Calculated properties

Task: estimate the PBEsol result for tetragonal CuZn2AlSe4 (I-42m) (remark: doubtful).
Answer: relative permittivity εr (electronic contribution, averaged over directions) 7.963, isotropic average of the lattice thermal conductivity tensor at 300 K 9.884 W/mK, κL (⊥ c, 300 K) 9.829 W/mK, lattice thermal conductivity κL along c at 300 K 9.996 W/mK, isotropic average of the lattice thermal conductivity tensor at 300 K in the absence of isotopic disorder 10.14 W/mK and static refractive index n(0) averaged over directions 2.822

Task: estimate the PBEsol result for hexagonal Ru3Al5 (P-6m2).
Answer: bulk modulus B0 149 GPa

Q: What does r2SCAN give for monoclinic Ni2TaPO7 (Cm) (remark: not the ground state; doubtful)?
A: The mh* (harmonic average over directions) is 6.019 m0.

Q: What does rSCAN give for CsAlSi (P-6m2)?
A: The formation energy is -0.06 eV/atom.

Task: estimate the EAM (force field) result for Ag4Al (Immm) (at 5 GPa).
Answer: lowest ω_opt(Γ) (< 0 if imaginary) 62.98 cm^-1

Task: estimate the HSE06 result for cubic BaSrCaFeS6 (F-43m).
Answer: magnetic moment per atom 0.40 Bohr magnetons per atom

Q: What does PBEsol give for HfIrCu (Cmcm) (-2.25% biaxial strain in the (010) plane)?
A: The lowest ω_opt(Γ) (< 0 if imaginary) is 83.47 cm^-1.

Q: What does PBEsol+D3(BJ) give for trigonal AgAlS2 (silver aluminum disulfide) (P3m1) (+3% equibiaxial strain in (0001))?
A: The calculated energy gap is 1.61 eV.
As measured, unstrained AgAlS2 (I-42d) has a band gap of 3.13 eV (single crystal, room-temperature gap).

Task: estimate the WC result for triclinic BiAsTa2O8 (P-1) (remark: doubtful: it includes the strain energy of another functional's geometry).
Answer: formation energy -2.25 eV/atom

Task: estimate the PBEsol result for orthorhombic LuMn2Ge2 (Fmmm).
Answer: average volume per atom 15.6 Å3/atom

Q: What does r2SCAN+D3(BJ) give for rhombohedral CaS2O6 (R3)?
A: The calculated direct band gap is 6.437 eV.

Task: estimate the PBEsol result for orthorhombic Ba2SrO3 (Immm) (uniaxial [010] strain of +3%).
Answer: calculated direct band gap 2.274 eV

Task: estimate the OFR2 result for tetragonal Ta3MoV2C6 (P4mm).
Answer: mean density of states in a window of roughly ±0.4 eV centred on EF 0.490 states/eV per atom

Q: What does HISS give for tetragonal HfGeO4 (hafnium germanate) (P-421m)?
A: The calculated direct band gap is 5.625 eV and the mh* (harmonic average over directions) is 1.817 m0.

Q: What does PBEsol give for orthorhombic KLiTlTaSe4 (I222) (remark: without LO-TO splitting)?
A: The highest optical phonon frequency at Γ is 294 cm^-1.

Q: What does PET-OMAD-S (machine-learned potential) give for cubic ScRhCuAl (F-43m)?
A: The VRH shear modulus G is 43.27 GPa, the Young's modulus (Voigt–Reuss–Hill average) is 117.4 GPa, the elastic modulus C11 is 169.8 GPa, the elastic modulus C12 is 119.0 GPa, the elastic modulus C44 is 61.81 GPa and the isotropic Poisson ratio (VRH) is 0.356.